Computed values

PbLa2O4 (Fd-3m) (on the lattice of BaLa2O4) was studied in DFT (PBEsol), where its calculated smallest direct gap equals 3.045 eV.
Within HSE06 hybrid DFT, CdBr3 (C2) is found to have a calculated smallest direct gap of 3.592 eV and a hole mass (harmonic mean over directions) of 1.884 m_e.
NaBaLaBr6 (P3) was studied in evGW0@r2SCAN, where its calculated smallest direct gap equals 6.698 eV.
Within HSEsol, naquite (FeSi) (-4.5% biaxial strain in the (110) plane) is found to have a calculated smallest direct gap of 1.339 eV. In the lab, unstrained FeSi (cubic FeSi (B20), P213) shows a smallest direct gap of 0.07 eV (single crystal, 7 K, spectroscopic ellipsometry).
K2AuCuSe2 (C2/m) (+1.5% biaxial strain in the (010) plane) was studied in PBEsol+D3, where its calculated smallest direct gap equals 1.540 eV.
Sr4AsBr5 (C2/m) was studied in HSE06 hybrid DFT, where its calculated smallest direct gap equals 2.710 eV.
Within Hartree-Fock, NaAgTa2N4 (P1) (at 8 GPa) is found to have a calculated smallest direct gap of 9.372 eV.
Within rSCAN, cubic ZnSe (started as R3m) is found to have a calculated smallest direct gap of 1.848 eV. Experiment gives ZnSe (F-43m) a band gap of 2.71 eV (zincblende, 300 K).